First-principles data

Q: What does DFT-r2SCAN give for B2 AlRh (Pm-3m)?
A: The DOS within ~0.2 eV of E_F is 0.240 states/eV per atom, the average Fermi velocity is 5.954 10⁵ m/s, the G_VRH is 105.8 GPa, the E_Hill is 272.7 GPa, the Hill-averaged Poisson ratio is 0.288 and the longitudinal wave speed c_L in a polycrystal is 6.601 km s⁻¹.

Q: What does DFT-r2SCAN give for Sn₂SiGeO₈ (Pmmm)?
A: The a-axis lattice constant is 3.002 Å, the lattice constant b is 6.398 Å, the lattice parameter c is 6.521 Å, the crystal density is 6.181 g/cm³, the average nearest-neighbor distance is 1.901 Å and the shortest Sn nearest-neighbour distance is 1.969 Å.

Task: estimate the DFT-PBE result for BaB2C6 (Amm2).
Answer: calculated E_g (direct) 0.630 eV

Q: What does DFT-PBEsol give for NaLiNb₂O₆ (R3) (+2.25% shear, axes [0001] and [11-20])?
A: The hole effective mass m_h* harmonically averaged over directions is 2.872 m0, the strain energy per atom is 0.820 meV/atom and the σ_shear is 1.044 GPa.

Q: What does DFT-r2SCAN give for kesterite copper zinc tin selenide (I-4) (ε_biax = -2.25% in the (001) plane, all other strains zero)?
A: The strain energy per atom is 11.19 meV/atom and the mean in-plane stress (negative in compression) is -3.517 GPa.

Q: What does DFT (LDA) give for ZnPbO₂ (P4mm)?
A: The elastic stiffness c33 is 24.71 GPa and the elastic stiffness c44 is 6.86 GPa.

Task: estimate the MACE-MPA-0 (machine-learned potential) result for AuCuSnBi (P3m1) (remark: without LO-TO splitting).
Answer: ω_max(Γ) 168 cm-1

As measured, C (diamond, Fd-3m) has a Debye temperature of 1860 K.
Task: estimate the GFN1-xTB (tight binding) result for lonsdaleite (C) (P63/mmc).
Answer: Debye temperature derived from elastic moduli 2206 K

Task: estimate the r²SCAN+SOC result for VRu₂IrO₈ (Imm2) (external pressure of 10 GPa).
Answer: DOS within ~0.4 eV of E_F 0.454 states/eV per atom

Q: What does BLYP give for B2PSb (R3m)?
A: The calculated band-gap energy is 0.61 eV.

Task: estimate the DFT-PBEsol result for ScMnCo (Imma) (+2.25% shear strain between [010] and [001]) (remark: not the ground state).
Answer: average nearest-neighbor distance 2.475 Å, shortest Mn nearest-neighbour distance 2.276 Å and longest Mn–X distance (X = first-shell neighbor) 2.446 Å

Q: What does DFT-PBE give for Mo₂SSe₃ (P-6m2) (remark: doubtful: it includes the strain energy of another functional's geometry)?
A: The heat of formation is -0.71 eV atom⁻¹.

Q: What does Stillinger-Weber (force field) give for alpha-gallium(III) nitride (ε_biax = +3% in the (11-20) plane, all other strains zero)?
A: The strain energy per atom is 30.31 meV/atom and the mean in-plane stress (negative in compression) is 13.43 GPa.

Measurements on unstrained GaP (F-43m) find a hole mass of 0.67 m_e (300 K).
Q: What does GLLB-SC give for zinc blende gallium(III) phosphide (+1% (110) biaxial strain)?
A: The hole effective mass m_h* harmonically averaged over directions is 0.238 m0.

Task: estimate the DFT-PBEsol result for Ir₂Pd (I4/mmm).
Answer: a-axis lattice constant 2.720 Å, lattice parameter c 11.55 Å, crystal density 19.06 g/cm³, average nearest-neighbor distance 2.667 Å, shortest Pd nearest-neighbour distance 2.720 Å and longest Pd–X distance (X = first-shell neighbor) 2.764 Å

Q: What does TPSS give for La2CoO4 (Cmce) (started as Cmc21) (remark: doubtful)?
A: The DOS within ~0.4 eV of E_F is 0.206 states/eV per atom and the spin polarization P close to the Fermi level is -45.69 %.

Q: What does GFN1-xTB (tight binding) give for Ge₂SiC (Pmm2) (external pressure of 9 GPa)?
A: The atomic volume is 16.5 A^3/atom.

Q: What does RPBE give for K2PbHfO4 (P-3m1) (remark: doubtful: it includes the strain energy of another functional's geometry)?
A: The heat of formation is -1.41 eV atom⁻¹.

Measurements on unstrained TiO2 (rutile, P42/mnm) find a highest zone-centre phonon of 826 cm⁻¹ (Raman).
Task: estimate the MACE-MPA-0 (machine-learned potential) result for rutile (titania) (under uniaxial strain of +2% in the [001] direction, other dimensions fixed) (remark: without LO-TO splitting).
Answer: ω_max(Γ) 744 cm-1

Task: estimate the rev-vdW-DF2 result for PbSc₄Te₇ (P-3m1).
Answer: crystal density 5.789 g/cm³, average nearest-neighbor distance 2.925 Å, a-axis lattice constant 4.184 Å, lattice parameter c 24.23 Å and avg. NN distance at the Pb site (6 neighbors) 3.208 Å

Q: What does PET-OMAD-S (machine-learned potential) give for CdPb₃Te₄ (Pm-3m) (+2.4% (001) biaxial strain)?
A: The atomic volume is 33.4 A^3/atom.

In experiments on ScTlS2 (P63/mmc), a = 3.761, c = 14.942 Å (powder).
Q: What does DFT-PBE give for ScTlS₂ (P6₃/mmc)?
A: The a-axis lattice constant is 3.805 Å, the lattice parameter c is 15.01 Å, the crystal density is 5.531 g/cm³, the average nearest-neighbor distance is 2.762 Å, the shortest Tl nearest-neighbour distance is 3.207 Å and the longest Tl–X distance (X = first-shell neighbor) is 3.207 Å.

As measured, MgAg (Pm-3m) has a volume of 16.85 Å³/atom (diffraction).
Task: estimate the DFT-r2SCAN result for B2 MgAg (Pm-3m).
Answer: atomic volume 18.0 A^3/atom

Task: estimate the vdW-DF2 result for GaAl₂BP₄ (Pm).
Answer: calculated band-gap energy 1.05 eV

Task: estimate the DFT-PBEsol result for MgCdZnTe₃ (P3m1) (remark: doubtful).
Answer: static dielectric constant κ 10.6

Task: estimate the r²SCAN+D3(BJ) result for GeS2 (Ibam).
Answer: calculated E_g (direct) 2.350 eV

Q: What does DFT-PBEsol give for VTa (Cmmm)?
A: The DOS within ~0.2 eV of E_F is 1.656 states/eV per atom and the average Fermi velocity is 3.985 10⁵ m/s.

Q: What does PBE+U give for CdNi₃Sn₄O₁₂ (Im-3)?
A: The heat of formation is -1.66 eV atom⁻¹.

Task: estimate the DFT-PBEsol result for high quartz (silicon dioxide) (+1.2% (10-10) biaxial strain).
Answer: strain energy per atom 2.392 meV/atom and mean in-plane stress (negative in compression) 2.393 GPa

Q: What does MACE-MPA-0 (machine-learned potential) give for YFe2B2 (I4/mmm) (-3% biaxial strain in the (100) plane)?
A: The atomic volume is 11.9 A^3/atom.

Q: What does vdW-DF-cx give for PbZnSSe (R3m)?
A: The calculated band-gap energy is 0.97 eV.

Q: What does DFT-PBE give for a 2D form of molybdenum(IV) sulfide?
A: The in-plane ⟨Y_2D⟩ is 123.5 N/m.